Calculated properties

According to r2SCAN+rVV10, Pt2RuAl4 in R3m has a volume of 14.8 Å³ per atom.
According to PBEsol, the scandium gallium tantalum oxide ScGaTa₂O₈ in Cm, monoclinic has an electron effective mass of 1.08 electron masses.
At the HSE06 level, Mg₃Pb₃Se₅Te in P3m1, trigonal (in the unit cell of Mg₃Cd₃Se₅Te) shows a calculated band gap of 1.23 eV.
According to MACE-MPA-0 (machine-learned potential), the lead cadmium mercury selenide Pb₂Cd₂HgSe₅ in Cm, monoclinic has a lowest optical phonon at the zone centre (negative if imaginary) of 16.95 cm⁻¹.
At the HSE06+D3 level, C₂H₄N₂Te₂ in P2₁/c, monoclinic shows an electron effective mass of 1.05 electron masses.
According to r2SCAN, the rubidium lanthanum sulfide RbLaS₂ in R3̄m, rhombohedral has a bulk modulus of 40 GPa.
At the SOGGA level, Pt in R-3m shows a density of states within about 0.2 eV of the Fermi level of 1.795 states/eV per atom and a mean Fermi velocity of 3.568 10⁵ m/s.
At the HSE12 level, the sodium lithium zinc sulfide NaLiZnS₂ in P3m1, trigonal (+0.75% biaxial strain parallel to (0001)) shows a calculated smallest direct gap of 3.341 eV and a hole mass (harmonic mean over directions) of 0.760 m_e. In experiments on unstrained NaLiZnS2 (alloy, P-3m1), the band gap is 3.41 eV (UV-Vis transmission).